* w-BN (space group P63mc, No. 186): GGA-PBEsol lowest zone-centre optic mode frequency (negative when imaginary) 468.6 cm⁻¹, average ε∞ 4.635, direction-averaged n(0) 2.153, signed birefringence (nε − nω) 0.037 [experiment: BN (cubic, F-43m): refractive index = 2.12; BN (hexagonal layered (hBN), P63/mmc): size of the birefringence = 0.9 (single crystal, at 250 nm, optically negative, imaging spectroscopic ellipsometry); BN (zincblende, F-43m): electronic permittivity = 4.5]
* gamma-MoC: PET-MAD-S 1.6 (machine-learned potential) cell volume per atom 10.4 Å^3/atom
* WSeTe, nanosheet: r²SCAN (remark: doubtful) electron affinity 3.11 eV
* InGaSSe, sheet, -1% biaxial strain in its plane: GGA-PBE directionally averaged hole effective mass (harmonic mean) 0.290 mₑ, E_strained − E_unstrained 1.888 meV per atom, mean in-plane stress (σxx + σyy)/2 (negative in compression) -0.806 N/m
* Zn2SnO4 (space group Pbam): r²SCAN cell volume per atom 11.6 Å^3/atom
* IrPd3GeSi3 (space group Pm, No. 6): GGA-PBE electronic density of states near the Fermi level (within about 0.2 eV) 0.233 states/eV per atom
* PbMg5S2Se4 (space group Cm, No. 8): r2SCAN+rVV10 CBM effective mass 0.72 mₑ
* CsVMo2O8 (space group P-3m1, No. 164), under an applied pressure of 8 GPa: GGA-PBEsol magnetic moment 0.17 μB/atom
* In4Ga2P5As (space group Pm, No. 6): GGA-PBE minimum distance from In to its nearest neighbors 2.553 Å, maximum distance from In to its first-shell neighbors 2.671 Å
* BaPbZr2O6 (space group Pmm2): DFT-LDA (remark: doubtful) nearest-neighbor distance averaged over all atoms 2.170 Å
* InScAl4N6 (space group P3m1, No. 156): PET-MAD-S 1.6 (machine-learned potential) bulk elastic modulus 179 GPa
* CrS2 (space group Fd-3m, No. 227), initial space group Fd-3m: rev-vdW-DF2 magnetic moment 0.67 μB/atom
* α-PbO2-type SnO2: r2SCAN+rVV10 calculated band gap 2.01 eV [experiment: SnO2 (Pbcn): band gap = 3.74 eV (film, optical transmission)]
* zincblende CdSe (space group F-43m, No. 216): GGA-PBEsol crystallographic density Dx 5.626 g/cm³, nearest-neighbor distance averaged over all atoms 2.637 Å, lattice parameter a 6.091 Å, shortest interatomic distance involving Cd 2.637 Å [experiment: density = 5.66 g/cm³ (zinc blende), a = 6.05 Å (cubic, 300 K)]
* B1 AgCl: DFT-LDA cell volume per atom 19.5 Å^3/atom [experiment: volume = 21.33 Å³/atom (diffraction)]
* PdNi3 (space group Fm-3m, No. 225), under an applied pressure of 12 GPa: GGA-PBEsol cell volume per atom 11.1 Å^3/atom